At the r2SCAN level, AlYF6 (Fm-3m, no. 225) shows a heat of formation of -4.15 eV/atom.

At the r2SCAN level, NbRhCa2O6 (P2_1/m, no. 11) shows a D_calc of 5.26 g/cm3, an energy above the convex hull of competing phases of 16 meV atom⁻¹ and an E_coh of 5.97 eV/atom.

At the PBE+U level, TcNiO3 (R-3, no. 148) shows an average volume per atom of 10.6 Å3/atom.

At the r2SCAN, harmonic level, ordered Zr0.5Ti0.5B2 (P6/mmm, no. 191) shows a lowest Γ-point optical phonon frequency (r2SCAN, negative if imaginary) of 249 cm⁻¹, a highest optical phonon frequency at the Gamma point calculated with r2SCAN without LO/TO splitting of 840 cm⁻¹, a min. cell-doubling phonon freq. (r2SCAN, imaginary as negative) of 143 cm⁻¹, a frequency of the most unstable phonon mode from r2SCAN (negative, or 0 if all modes are stable) of 0 cm⁻¹, a maximum phonon energy ħω_max (r²SCAN) of 848 cm⁻¹ and a mean phonon wavenumber at the r²SCAN level of 518 cm⁻¹.

At the r2SCAN level, Bi11Cd6Mg9Pm (Pm, no. 6) (remark: 4f levels left out) shows a calculated band-gap energy of 0.00 eV.

At the PBE level, NiSc2 (I4/mcm, no. 140) shows a total magnetic moment per atom of 0.00 μB per atom.

According to PBE, GaRh2Li (Fm-3m, no. 225) has a total magnetic moment per atom of 0.00 μB per atom.

At the r2SCAN level, Pd2TmSb (Fm-3m, no. 225) (remark: 4f levels left out) shows a calculated band-gap energy of 0.00 eV.

According to HSE06, β-Zr2N2S has a calculated E_g (direct) of 2.63 eV.

According to r2SCAN, TiLi3Cl6 (Pmma, no. 51) has a total magnetic moment per atom of 0.00 μB per atom.

According to r2SCANh, CuBaSb (P6_3/mmc, no. 194) has a calculated band-gap energy of 0.34 eV.

According to r2SCAN+rVV10, Be2HgTl2F8 (R-3m, no. 166) has a heat of formation of -2.63 eV/atom.

According to the learned potential PET-OMATPES (at r2SCAN+rVV10's structures), Cu3MnCsAs2 (Pnma, no. 62) has an E_f (MLIP) of -0.297 eV/atom, a ΔE vs. the mixture or the other trial (MLIP) of 40 meV atom⁻¹ and a ML-potential pressure P at the DFT lattice parameters of 1.5 GPa.

At the r2SCAN+U level, NiCsO2 (Fd-3m, no. 227) shows a calculated band-gap energy of 1.82 eV.

At the HSE06 level, Ag3AuTe2 (Pc) shows a calculated band-gap energy of 0.81 eV. When Ag3AuTe2 (cubic petzite, I4132) is measured, the band gap is 0.58 eV (powder, 300 K, UV-Vis-NIR diffuse reflectance).

According to HSE06+D3, orthorhombic PbO has an average volume per atom of 18.5 Å3/atom. As measured, it has a volume of 19.22 Å³/atom (diffraction).